Calculated properties

formula, space group, case, functional, computed band gap [eV], observed
chalcopyrite CuInS2, -, P = 1.5 GPa, DFT (r2SCAN), 0.45, "CuInS2 (chalcopyrite, I-42d) at ambient pressure: band gap 1.53 eV"
BaNi2P2, I4/mmm, +3.6% (001) biaxial strain, HSE12, 0.00, "unstrained BaNi2P2 (I4/mmm): band gap 0 eV (a metal, no gap)"
BaCaLi2Sb2, P-3m1, -, WC, 0.35, -
Cd6S3SeTe2, P3m1, -, MGGAC, 0.92, -
Ta2NbRu6Pt3, C2/m, -, r2SCAN+SOC, 0.00, -
AgO4S, I-4, -, hybrid DFT (HSE06), 0.00, -
AlN2Ti4Zn, P-6m2, -, hybrid DFT (HSE06), 0.00, -
PtSn2Se6, R-3, -, HSE06+D3(BJ), 0.96, -